First-principles data

We ran r2SCAN meta-GGA on Ag<sub>2</sub>NaP<sub>2</sub>Sr (P-3m1) and found that its calculated band gap is 0.0 eV.
We ran vdW-DF2 on Sn2(BF4)Cl3 (P31m) and found that its volume is 21 Å³/atom.
We ran r2SCAN meta-GGA on IrLiO<sub>3</sub> (Pmma) and found that its magnetic moment is 0.0 μB/atom.
We ran r2SCAN meta-GGA on SrZrO3 (Pnma) and found that its static dielectric constant is 36. Experimentally, SrZrO3 (Pnma) has a static permittivity of 32 (orthorhombic perovskite, 300 K, parallel-plate capacitance).